Calculations on HfMoWC2 (R3m) with DFT (PBEsol) (remark: without LO-TO splitting) yield a highest Γ-point phonon frequency of 611 1/cm. With DFT (PBEsol), we obtain for MgCd3OTe3 (Pm) (remark: without LO-TO splitting) a highest Γ-point phonon frequency of 496 1/cm. Calculations on zinc-blende BP (F-43m) (+4.5% shear strain between [001] and [110]) with DFT (PBEsol) (remark: without LO-TO splitting) yield a highest Γ-point phonon frequency of 833 1/cm. When unstrained BP (zinc blende, F-43m) is measured, the highest zone-centre phonon is 794 cm⁻¹ (300 K, Raman scattering). Calculations on AlGa₃PAs₃ (Amm2) with PBEsol+D3(BJ) (remark: without LO-TO splitting) yield a highest Γ-point phonon frequency of 385 1/cm. Calculations on MgRbSbI₆ (P312) with r2SCAN+D3(BJ)-ATM (remark: without LO-TO splitting) yield a highest Γ-point phonon frequency of 212 1/cm. Calculations on AlBa₂O₃Cl (P4/nmm) with DFT (r2SCAN) (remark: without LO-TO splitting) yield a highest Γ-point phonon frequency of 712 1/cm. With DFT (PBEsol), we obtain for RhAgS₂ (R-3m) (remark: without LO-TO splitting) a highest Γ-point phonon frequency of 405 1/cm. With DFT (r2SCAN), we obtain for Pt₂Ir₃Gd (P6/mmm) (remark: without LO-TO splitting) a highest Γ-point phonon frequency of 227 1/cm.